GGA-PBEsol run on Al6P5As in P-4m2 finished: static dielectric constant κ = 10.7
HSE06@PBE run on lithium tantalum niobium oxide Li2TaNbO6 in R-3, -0.8% biaxial strain in the (0001) plane finished: calculated bandgap energy = 4.84 eV
PET-OMAD-S (machine-learned potential) run on Ga2AuBi3 in P6/mmm (remark: without LO-TO splitting) finished: highest optical phonon frequency at Γ = 146 1/cm
LAK run on Hf3WSi2 in C2 finished: DOS near E_F (about ±0.4 eV) = 0.500 states/eV per atom
revPBE+D3(BJ) run on GeO8Si2Sn in Pm, at 5 GPa finished: directionally averaged hole effective mass (harmonic mean) = 1.448 m0
DFT-LDA run on lead titanium vanadium selenide Pb2TiVSe6 in Pmm2 finished: cell volume per atom = 24.7 Å³ per atom
HSE03 run on O2PbSTi in Amm2 finished: calculated minimum direct band gap = 1.984 eV
PBE+D3(BJ) run on W4SSe7 in P3m1, -2% biaxial strain in the (0001) plane finished: relative change in the (0001) interplanar spacing = 0.786 %
GGA-PBE run on Al2AsN in P3m1 finished: cell volume per atom = 16.3 Å³ per atom
GFN1-xTB (tight binding) run on GeSi2 in P-3m1, -1.2% uniaxial strain along [1-100] (remark: doubtful) finished: average electron effective mass = 0.31 m0
GGA-PBEsol run on GeS6Si2 in C222 finished: lowest Γ-point phonon frequency excluding acoustic modes (imaginary reported as negative) = -57.92 1/cm
r²SCAN run on AsAu2BaP in I4mm (remark: doubtful: it includes the strain energy of another functional's geometry) finished: formation enthalpy = -0.55 eV/atom
rigid-ion Morse (force field) run on lithium aluminum zirconium oxide LiAlZr2O6 in P4/mmm (remark: without LO-TO splitting) finished: highest optical phonon frequency at Γ = 998 1/cm
RPBE run on tantalum monophosphide in Fm-3m finished: calculated bandgap energy = 0.00 eV; vs lab value: TaP (I41md): band gap = 0 eV (metallic, no gap)
HSEsol run on Sc3TiO6 in P-62m, on the lattice of Y3TiO6 finished: net magnetic moment μ = 0.06 μ_B/atom
PBE+U run on sodium vanadium iron oxide Na3V2FeO6 in C2/m finished: net magnetic moment μ = 0.00 μ_B/atom
r²SCAN run on GePb3C3Sn in P3m1 finished: DOS near E_F (about ±0.2 eV) = 0.192 states/eV per atom
GGA-PBE run on Pd-Ni-Ag compound PdNiAg2 in Pmmm (remark: doubtful) finished: DOS near E_F (about ±0.2 eV) = 0.962 states/eV per atom, spin polarisation near the Fermi level = -56.11 %
GGA-PBEsol run on zirconium molybdenum aluminum nitride Zr3Mo2AlN6 in P3m1, -1.5% uniaxial strain along [0001] finished: mean transverse normal strain = 0.436 %
HSE06@PBE run on kyanite (Al2O5Si), +1.5% uniaxial strain along [001] finished: calculated minimum direct band gap = 7.753 eV; vs lab value: unstrained Al2O5Si (kyanite, P-1): band gap = 9.4 eV (300 K, normal-incidence specular reflectance)
PBEsol+D3 run on In3GaS4 in P3m1, on the lattice of In3GaSe4 finished: average electron effective mass = 0.16 m0
rVV10 run on germanous oxide in P4/nmm finished: cell volume per atom = 15.0 Å³ per atom
PET-OMat-S (machine-learned potential) run on Li-Y-Ta compound LiYTa in P63/mmc (remark: without LO-TO splitting) finished: highest optical phonon frequency at Γ = 395 1/cm
DFT-LDA run on tin zirconium titanium oxide Sn2ZrTiO6 in P4mm (remark: without LO-TO splitting) finished: highest optical phonon frequency at Γ = 830 1/cm